crystal & symmetry & system & functional & remark & result & experiment \\
\hline
ZnCd₄SeTe₄ & I4̄m2 & (001) in-plane biaxial strain of -0.75% & Stillinger-Weber (force field) & - & lowest optical-branch frequency at the BZ center (negative for an imaginary mode) 40.51 1/cm & - \\
GaAgZn₂ & P4/mmm & - & PBEsol & - & lowest optical-branch frequency at the BZ center (negative for an imaginary mode) 49.63 1/cm & - \\
CsHgF & P4/nmm & - & LMBJ & - & electron effective mass m* 0.27 m_e & - \\
Al₄SrO₇ & C2/c & -2% uniaxial strain parallel to [010] & rigid-ion Morse (force field) & - & volume per atom 12 Å3/atom & unstrained Al4SrO7 (C2/c): volume = 13.03 Å³/atom (diffraction) \\
H & P6₃/mmc & under 4 GPa & r2SCAN+D3(BJ) & doubtful: two programs disagree under rVV10 & lowest optical-branch frequency at the BZ center (negative for an imaginary mode) -261.8 1/cm & - \\
AgPd₂V & P4/mmm & - & r2SCAN & - & volume per atom 15 Å3/atom & - \\
Au₂PtCa & P4/mmm & - & optPBE-vdW & - & Debye temperature ΘD from the average sound velocity 190.2 K & - \\
InCu₂ & C2/c & (010) in-plane biaxial strain of +2.4% & r2SCAN+SOC & - & volume per atom 15 Å3/atom & - \\
Co4GaAl3 & Pmmm & - & PET-OMat-S (machine-learned potential) & - & formation enthalpy -0.5 eV per atom & - \\
AuSbO₄ & C2/c & - & LDA & - & formation enthalpy -1.0 eV per atom & - \\
Al₄FeMn₃ & P4/mmm & (110) in-plane biaxial strain of -1.5% & r2SCAN & doubtful: it relaxed to a cell whose proportions differ from the given one's by over 8% & lowest optical-branch frequency at the BZ center (negative for an imaginary mode) 119.9 1/cm & - \\
Hg2InAlI4 & P1 & - & HSE06 & - & computed minimum direct band gap 2.912 eV & - \\